DFT results

Within HSE, KTl₂F₇ (space group #65) is found to have a volume per atom of 16.7 Å^3/atom. Within GGA-PBEsol, Ag₂Cd₂Ga₂TeSe₅ (space group #1) is found to have a volume per atom of 26.6 Å^3/atom. Within r²SCAN, Ti3MoCo2 (space group P4/mmm) is found to have a volume per atom of 13.8 Å^3/atom. Within HSE, BaLa2Cu (space group P-3m1) is found to have a volume per atom of 40.0 Å^3/atom. When GeS2 (I-42d) is measured, the volume is 22.88 Å³/atom (diffraction). Within r²SCAN, tetragonal GeS2 (space group I-42d) is found to have a volume per atom of 24.1 Å^3/atom. Within DFT-LDA, Cs₂ZnSnTe₄ (space group #121) is found to have a volume per atom of 35.5 Å^3/atom. Within r2SCAN+D3(BJ), Ca₂SCl₂ (space group #164) is found to have a volume per atom of 25.4 Å^3/atom. Mg6PtGa2 (space group P-62m) was studied in r2SCAN+D3(BJ), where its volume per atom equals 18.7 Å^3/atom. CuAg₃Sb₄S₈ (space group #6) was studied in HSE, where its volume per atom equals 23.1 Å^3/atom. Within SCAN+rVV10, Ba₃CaO₄ (space group #221) is found to have a volume per atom of 19.5 Å^3/atom. Within MACE-MPA-0 (machine-learned potential), Cs₅CuBi₂ (space group #166) is found to have a volume per atom of 48.6 Å^3/atom. Within GGA-PBEsol, Ca₄Pd₄As₃P (space group #42) is found to have a volume per atom of 20.4 Å^3/atom. Within GGA-PBEsol, Al₆P₂As₃Sb (space group #25) is found to have a volume per atom of 23.0 Å^3/atom. Experiment gives TlGaSe2 (I4/mcm) a volume of 26.01 Å³/atom (diffraction). Within BLYP, TlGaSe₂ (space group #140) is found to have a volume per atom of 30.7 Å^3/atom. BaFeTeO₆ (space group #149) was studied in r²SCAN, where its volume per atom equals 14.9 Å^3/atom. Sr₂AuP (space group #160) was studied in GGA-PBEsol (remark: doubtful: it relaxed to a cell whose proportions differ from the given one's by over 8%), where its volume per atom equals 30.5 Å^3/atom.